{"formula": "Rb2O7Cl", "sg": "Imm2", "xc": "r2SCAN", "formation energy from the elements [eV atom⁻¹]": -0.69}
{"formula": "TlNiCl3", "sg": "Pm-3m", "xc": "r2SCAN+U+rVV10", "maximum magnetic moment on an individual atom [μ_B]": 1.63, "magnetization [T]": 0.00, "E(lowest non-FM order) − E(FM) [meV per magnetic atom]": -144.8}
{"formula": "ReV2", "sg": "P-3m1", "xc": "r2SCAN", "incompressibility [GPa]": 268}
{"formula": "UN", "sg": "R-3m", "xc": "r2SCAN", "mean atomic volume [Å^3/atom]": 14.8, "lab value": "UN (Fm-3m): volume 14.56 Å³/atom (diffraction)"}
{"formula": "Al8Mo3", "sg": "C2/m", "xc": "r2SCAN", "theoretical band gap [eV]": 0.00}
{"formula": "IrLiTe4", "sg": "P21/c", "xc": "r2SCAN", "G [GPa]": 40.4, "elastic modulus [GPa]": 98}
{"formula": "WEu2CaO6", "sg": "R-3", "xc": "r2SCAN+rVV10", "theoretical band gap [eV]": 0.20}
{"formula": "NbNiO3F", "sg": "Cc", "xc": "r2SCAN+U", "magnetic moment [μ_B/atom]": 0.00}
{"formula": "B2 RhMg", "xc": "PBE", "magnetic moment [μ_B/atom]": 0.00}
{"formula": "Gd5P3Se3", "sg": "Pmmm", "xc": "PBE", "formation energy from the elements [eV atom⁻¹]": -1.73}
{"formula": "double perovskite WCa3O6", "xc": "r2SCAN", "ρ_calc [g/cm³]": 5.18, "energy above the convex hull of competing phases [meV per atom]": 8, "cohesive energy [eV atom⁻¹]": 6.19}
{"formula": "Co2Cs2O5", "sg": "P21", "xc": "r2SCAN+U", "ρ_calc [g/cm³]": 4.04}